{"formula": "NaAu3TiTe4", "sg": "P-43m", "xc": "DD-PBE0", "calculated bandgap [eV]": 1.1}
{"formula": "MgTi3Fe4", "sg": "R-3m", "xc": "DFT-HSE06", "remark": "doubtful", "calculated bandgap [eV]": 0.0}
{"formula": "LaNi2AsN", "sg": "Cmcm", "xc": "r2SCAN-L", "calculated bandgap [eV]": 0.0, "lab value": "band gap = 0 eV (metallic, no gap)"}
{"formula": "Ba3V2O7", "sg": "I4/mmm", "case": "FM state", "xc": "DFT-r2SCAN", "calculated bandgap [eV]": 0.0}
{"formula": "NaLi2Rh3Se6", "sg": "R-3", "xc": "SCAN0", "calculated bandgap [eV]": 2.3}
{"formula": "Mg2ZrPbO6", "sg": "R3", "xc": "DFT-HSE06", "calculated bandgap [eV]": 4.0}
{"formula": "Cu2NiSn", "sg": "P4/nmm", "case": "in the Ag2NiSn lattice", "xc": "HSE12", "remark": "doubtful: it relaxed to a cell whose proportions differ from the given one's by over 8%", "calculated bandgap [eV]": 0.0}
{"formula": "Mn5Si3", "sg": "P63/mcm", "case": "+1% (0001) biaxial strain", "xc": "rev-vdW-DF2", "calculated bandgap [eV]": 0.0, "lab value": "unstrained Mn5Si3 (P63/mcm): band gap = 0 eV (metallic, no gap)"}
{"formula": "ZrNiRh2", "sg": "Pmmm", "xc": "DFT-PBEsol", "remark": "doubtful: it relaxed to a cell whose proportions differ from the given one's by over 8%", "calculated bandgap [eV]": 0.0}
{"formula": "PbO2", "sg": "Fm-3m", "xc": "DFT-HSE06", "calculated bandgap [eV]": 0.0, "lab value": "PbO2 (β, P42/mnm): optical gap = 1.7 eV"}
{"formula": "anti-Ruddlesden–Popper Ca4Bi2O", "case": "uniaxially strained by +1.5% along [100], zero transverse strain", "xc": "DFT-HSE06", "calculated bandgap [eV]": 1.5}
{"formula": "BeAu2F4", "sg": "I-42m", "xc": "HSEsol", "calculated bandgap [eV]": 0.8}